{"formula": "Ga2NP", "sg": "P-6m2", "xc": "PBE+D3(BJ)", "density [g/cm^3]": 4.465, "mean NN distance [Å]": 2.111, "cell parameter a [Å]": 3.657, "unit-cell parameter c [Å]": 5.924, "⟨d⟩ from the Ga site to its 3 NNs [Å]": 2.111}
{"formula": "PbGe3O8", "sg": "Cmmm", "xc": "DFT (PBE)", "density [g/cm^3]": 7.018, "mean NN distance [Å]": 1.939, "cell parameter a [Å]": 6.469, "b-axis length [Å]": 6.631, "unit-cell parameter c [Å]": 6.102, "⟨d⟩ from the Ge site to its 6 NNs [Å]": 1.943}
{"formula": "K2Ag8Te3Se3", "sg": "Pmm2", "xc": "DFT (PBEsol)", "density [g/cm^3]": 6.628, "mean NN distance [Å]": 2.787, "cell parameter a [Å]": 4.289, "b-axis length [Å]": 10.50, "unit-cell parameter c [Å]": 8.684, "⟨d⟩ from the K site to its 20 NNs [Å]": 3.910}
{"formula": "InB2AlN4", "sg": "P3m1", "xc": "DFT (PBEsol)", "density [g/cm^3]": 4.933, "mean NN distance [Å]": 1.672, "cell parameter a [Å]": 2.938, "unit-cell parameter c [Å]": 9.885, "⟨d⟩ from the B site to its 4 NNs [Å]": 1.704}
{"formula": "RhTa3O8", "sg": "P2/m", "xc": "DFT (PBE)", "density [g/cm^3]": 8.914, "mean NN distance [Å]": 1.977, "cell parameter a [Å]": 4.843, "b-axis length [Å]": 3.065, "unit-cell parameter c [Å]": 9.710, "lattice parameter β (conventional cell) [degrees]": 90.85}
{"formula": "rock-salt hafnium carbide", "sg": "Fm-3m", "case": "biaxially strained by +1% in the (001) plane", "experiment": "unstrained HfC (Fm-3m): density 12.6 g/cm³ (298 K)", "xc": "DFT (PBEsol)", "density [g/cm^3]": 12.75, "mean NN distance [Å]": 2.293, "d_min(C–first shell) [Å]": 2.293, "longest C–neighbour distance in the first coordination sphere [Å]": 2.326, "perpendicular strain ε⊥ along the (001) normal [%]": -0.401}
{"formula": "In3Al3P4As2", "sg": "Cm", "xc": "DFT (PBE)", "density [g/cm^3]": 3.960, "mean NN distance [Å]": 2.442, "cell parameter a [Å]": 13.60, "b-axis length [Å]": 4.105, "unit-cell parameter c [Å]": 11.61, "lattice parameter β (conventional cell) [degrees]": 115.2}
{"formula": "Ru3Cu", "sg": "P-6m2", "xc": "DFT (PBEsol)", "density [g/cm^3]": 11.67, "mean NN distance [Å]": 2.601, "cell parameter a [Å]": 2.671, "unit-cell parameter c [Å]": 8.449, "⟨d⟩ from the Ru site to its 12 NNs [Å]": 2.638}
{"formula": "Cr6FeNi", "sg": "Pm-3", "xc": "DFT (PBE)", "density [g/cm^3]": 7.776, "mean NN distance [Å]": 2.299, "cell parameter a [Å]": 4.499, "⟨d⟩ from the Cr site to its 14 NNs [Å]": 2.614}
{"formula": "lithium hexafluoroantimonate (LiSbF6)", "sg": "R-3", "experiment": "a = 5.18, c = 13.6 Å (single crystal, single-crystal XRD)", "xc": "DFT (PBEsol)", "density [g/cm^3]": 3.290, "mean NN distance [Å]": 1.945, "cell parameter a [Å]": 8.692, "unit-cell parameter c [Å]": 5.617, "⟨d⟩ from the Li site to its 12 NNs [Å]": 2.807}
{"formula": "Sc3LaC", "sg": "Pm-3m", "xc": "DFT-LDA", "density [g/cm^3]": 4.814, "mean NN distance [Å]": 2.501, "cell parameter a [Å]": 4.619, "⟨d⟩ from the C site to its 6 NNs [Å]": 2.310}
{"formula": "yttrium (Y)", "sg": "R-3m", "case": "at 6 GPa", "experiment": "Y (α, hcp, P63/mmc) at ambient pressure: density 4.469 g/cm³", "xc": "DFT (PBEsol)", "density [g/cm^3]": 5.396, "mean NN distance [Å]": 3.357, "shortest Y–X distance (X any atom) [Å]": 3.357}
{"formula": "ZrCuSi2", "sg": "P4/nmm", "xc": "DFT (PBEsol)", "density [g/cm^3]": 5.785, "mean NN distance [Å]": 2.529, "cell parameter a [Å]": 3.679, "unit-cell parameter c [Å]": 8.946, "average distance from the Si site to its first coordination shell [Å]": 2.598}
{"formula": "Ga2In2PAs3", "sg": "Cm", "xc": "DFT (PBEsol)", "density [g/cm^3]": 5.242, "mean NN distance [Å]": 2.478, "cell parameter a [Å]": 13.72, "b-axis length [Å]": 4.112, "unit-cell parameter c [Å]": 7.123, "lattice parameter β (conventional cell) [degrees]": 99.96}
{"formula": "indium monosulfide (InS)", "sg": "P6_3/mmc", "experiment": "InS (Pnnm): density 5.18 g/cm³", "xc": "DFT (PBEsol)", "density [g/cm^3]": 5.609, "mean NN distance [Å]": 2.800, "cell parameter a [Å]": 3.794, "unit-cell parameter c [Å]": 6.975, "shortest In–X distance (X any atom) [Å]": 2.800}
{"formula": "V4Au5", "sg": "I4/mmm", "xc": "DFT (PBEsol)", "density [g/cm^3]": 14.32, "mean NN distance [Å]": 2.613, "cell parameter a [Å]": 9.039, "unit-cell parameter c [Å]": 3.374, "average distance from the Au site to its first coordination shell [Å]": 2.903}